Al4 Cu1 (C2/m); DFT-PBEsol; cell volume per atom: 15 Å3/atom
Fe2 Ir1 Rh1 Ti4 (P4/mmm), (1,1) superlattice; DFT-r2SCAN (remark: doubtful: it includes the strain energy of another functional's geometry); formation energy: -0.6 eV atom⁻¹
Pt3Al (Pm-3m); DFT-r2SCAN; formation energy: -0.7 eV atom⁻¹; vs experimental value: Pt3Al (P4/mbm): formation enthalpy = -280 kJ/mol, or -0.7255 eV/atom (quoted from the de Boer 1988 and Pretorius 1991 compilations)
Ca1 Mg1 P4 Pb2 (P2221), (2,2) superlattice; DFT-HSE06; cell volume per atom: 28 Å3/atom
Br2 Cl4 Cs1 Rb1 (R-3m), (1,1) superlattice; DFT-PBEsol; formation energy: -1.2 eV atom⁻¹
Ni2 Pd1 (P-3m1); DFT-PBEsol; density of states N(E) averaged over approximately EF ± 0.4 eV: 1.491 states/eV per atom; spin polarisation near the Fermi level: -63.67 %; maximum local spin moment: 0.736 μB
MnIr3 (P63/mmc); DFT-PBEsol (remark: not the ground state); formation energy: -0.1 eV atom⁻¹
Hg1 In4 Se1 Te2 (P2/m); DFT (LDA); density of states N(E) averaged over approximately EF ± 0.4 eV: 0.391 states/eV per atom
B2 Ge1 P1 Ti4 (P-6m2); PET-OMat-S (machine-learned potential); formation energy: -0.7 eV atom⁻¹
SnPbO2 (Pm), 1 + 1 superlattice; TASK; conduction-band effective mass: 0.35 m₀
Al1 Co1 Ni1 Y1 Zr1 (Pmm2), (1,1) superlattice; DFT-PBEsol; cell volume per atom: 17 Å3/atom
Pd3 Zn1 (P63/mmc); DFT-PBEsol; density of states N(E) averaged over approximately EF ± 0.4 eV: 0.882 states/eV per atom
In2 Li1 Sn1 Sr1 (I4mm); PET-OMat-S (machine-learned potential); cell volume per atom: 27 Å3/atom
Au1 Cu1 Hf2 Sc4 (Pmmm), (1,1) superlattice; DFT-PBEsol; formation energy: -0.2 eV atom⁻¹
Ag1 Sb1 Te1 (Pnma); DFT-r2SCAN; density of states N(E) averaged over approximately EF ± 0.4 eV: 0.120 states/eV per atom
delafossite copper aluminum oxide (R-3m); DFT-HSE06; median optical excitation energy: 6.993 eV
MoPt2-type VPt2; DFT-HSE06; cell volume per atom: 14 Å3/atom; vs experimental value: volume = 14.39 Å³/atom (diffraction)
Sn2SeS (P-1), 2 + 2 superlattice; rev-vdW-DF2; conduction-band effective mass: 0.22 m₀
Hf1 N2 Ti1 W4 (P21/m), (2,2) superlattice; DFT-r2SCAN; cell volume per atom: 13 Å3/atom
Mn2CoIrPt4 (P4/mmm), 1 + 1 superlattice; DFT-HSE06; theoretical electronic band gap: 0.0 eV
NiAuCuIn (P42/mmc); DFT-HSE06; density of states N(E) averaged over approximately EF ± 0.4 eV: 0.288 states/eV per atom
Sc2Se3, sheet; DFT-r2SCAN; theoretical electronic band gap: 1.8 eV
gamma′-TiCo3; DFT (LDA); magnetization M: 0.0 Bohr magnetons per atom
Pd1 Ru1 (P-6m2), (1,1) superlattice; N12; cell volume per atom: 14 Å3/atom
Pb3SnSe2S2 (Pmm2), 2 + 2 superlattice; DFT-r2SCAN; cell volume per atom: 28 Å3/atom
Zn2VSe2S2 (P-4), 2 + 2 superlattice; PBEsol+SOC; magnetization M: 0.1 Bohr magnetons per atom
Ag1 Au1 (P4/nmm), (4,4) superlattice; DFT-r2SCAN; density of states N(E) averaged over approximately EF ± 0.4 eV: 0.262 states/eV per atom
O3 Sr2 V1 (P-3m1); HSE12s (remark: not the ground state); magnetization M: 0.5 Bohr magnetons per atom
TlAlPSb (Pmm2); DFT-PBEsol; cell volume per atom: 28 Å3/atom
Au1 Fe2 Pd3 (Cmmm); GAM; theoretical electronic band gap: 0.0 eV
S1 Se1 Ta1 (R3m), (1,1) superlattice; HSE06+D3(BJ); density of states N(E) averaged over approximately EF ± 0.4 eV: 0.522 states/eV per atom
Ga1 Ir1 Ru1 Ti1 (R-3m), (2,2) superlattice; DFT-PBEsol; cell volume per atom: 14 Å3/atom